formula; symmetry; functional; remark; heat of formation [eV/atom]; experiment
B2 zirconium cobalt; Pm-3m; r2SCAN meta-GGA; not the ground state; -0.4; formation enthalpy -71.6 kJ/mol (298 K, direct synthesis calorimetry)
Pt4HfScSi2; Amm2; DFT (PBEsol); -; -1.1; -
Hf3Ba3AsP5; Cm; r2SCAN meta-GGA; -; -1.3; -
Al2Ga3As5; I-4m2; HSE06 hybrid DFT; -; -0.5; -
Cd6SSe5; Cmmm; HSE06 hybrid DFT; doubtful: it includes the strain energy of another functional's geometry; -0.6; -
GeAsSe; C2/m; r²SCAN+D3(BJ); -; -0.1; -
AgLiTl2I2Cl2; Pmm2; vdW-DF-cx; -; -1.0; -
ZrCs2Cl4Br2; C2/m; DFT (PBEsol); -; -2.0; -
AuK5P2; R-3m; r2SCAN meta-GGA; doubtful: it includes the strain energy of another functional's geometry; -0.5; -
SrTa2O6; P-31m; r²SCAN+rVV10; -; -3.3; -
SnY2S; I41/amd; RPA@r²SCAN; -; -1.5; -
strontium triarsenide (SrAs3); C2/m; DFT-LDA; -; -0.6; -